In experiments on unstrained Co1 Ga1 Mn2 (F-43m), the saturation moment per atom is 0.5125 μB (polycrystal, 5 K, SQUID VSM magnetisation). Within r²SCAN, Co1 Ga1 Mn2 (#216) (under biaxial strain of +1.2% in the (001) plane) is found to have a magnetic moment per atom of 2.00 μ_B/atom. Within AM05, Ga1 Mn3 N1 (#115) (at the lattice parameters of Mn3AgN) is found to have a magnetic moment per atom of 0.00 μ_B/atom. In the lab, Cr1 Si1 Te3 (R-3) shows a saturation moment per atom of 0.56 μB (single crystal, 2 K, vibrating sample magnetometry). Cr1 Si1 Te3 (#148) was studied in r²SCAN, where its magnetic moment per atom equals 0.60 μ_B/atom. Within HSEsol, O6 Ru2 Si1 (#162) is found to have a magnetic moment per atom of 0.24 μ_B/atom. Cl2 F2 V1 (#13) (under 4.5 GPa pressure) was studied in HSE06+D3(BJ), where its magnetic moment per atom equals 0.20 μ_B/atom. Within HISS, Cu2 Mn1 S3 Si1 Te1 (#8) (remark: not the ground state) is found to have a magnetic moment per atom of 0.62 μ_B/atom. Within r²SCAN, Ga3 In1 Sb5 V1 (#160) is found to have a magnetic moment per atom of 0.21 μ_B/atom. In the lab, unstrained MnCoGe (Ni2In type, P63/mmc) shows a saturation moment per atom of 0.92 μB (approximate). hexagonal MnCoGe (#194) (+2.4% biaxial strain in (10-10), no Poisson relaxation) was studied in HSE, where its magnetic moment per atom equals 1.63 μ_B/atom.